DFT results

| Crystal | Symmetry | Case | Method | Remark | Result | experimental value |
|---|---|---|---|---|---|---|
| K2PdCl4 | P4/mmm | +1.5% biaxial strain in the (001) plane | PET-OMAD-S+D3(BJ) (machine-learned potential) | - | volume 26.9 Å³ per atom | unstrained K2PdCl4 (P4/mmm): volume = 28.77 Å³/atom (diffraction) |
| MgGe2Sn3O6 | P4mm | - | DFT (LDA) | - | volume 15.6 Å³ per atom | - |
| TiHfCN | P4/mmm | - | LAK | - | DOS within ~0.2 eV of EF 0.288 states/eV per atom; avg. Fermi velocity vF 6.889 10⁵ m/s | - |
| PbCaF4 | R-3m | - | PBE+D3(BJ) | - | hole conductivity effective mass (directional harmonic mean) 5.259 m0; Voigt–Reuss–Hill shear modulus 27.10 GPa; E_Hill 72.24 GPa; C11 101.5 GPa; C12 54.58 GPa | - |
| SiC | Imm2 | -1.5% biaxial strain in the (001) plane | DFT-PBE | - | E(ε) − E(0) 6.031 meV/atom; average in-plane stress (σxx + σyy)/2 (tensile > 0) -5.920 GPa | - |
| MgSnBr6 | - | sheet | PBE+D3(BJ) | doubtful | hole conductivity effective mass (directional harmonic mean) 1.083 m0 | - |
| HfTi3Si3Ge | Pm | - | DFT-PBE | - | DOS within ~0.2 eV of EF 0.306 states/eV per atom | - |
| BiTeCl | - | 2D sheet, +0.8% uniaxial strain along a shortest lattice vector | HSE06+D3(BJ) | - | computed electronic band gap 2.48 eV | - |
| ferroelectric LiTaO3 | - | - | DFT-PBEsol | - | min. optical phonon freq. at Γ (imag. as negative) 139.9 cm^-1 | - |
| Mo | - | - | DFT-PBE | - | volume 15.8 Å³ per atom | volume = 15.59 Å³/atom (diffraction) |
| double perovskite Cs2AgSbCl6 | Fm-3m | - | DFT-PBE | - | enthalpy of formation -1.34 eV atom⁻¹ | - |
| MnPtNi6 | P4/mmm | - | SCAN | - | DOS within ~0.2 eV of EF 0.987 states/eV per atom; spin polarization around the Fermi energy -66.61 %; maximum atom-resolved spin moment 3.739 Bohr magnetons | - |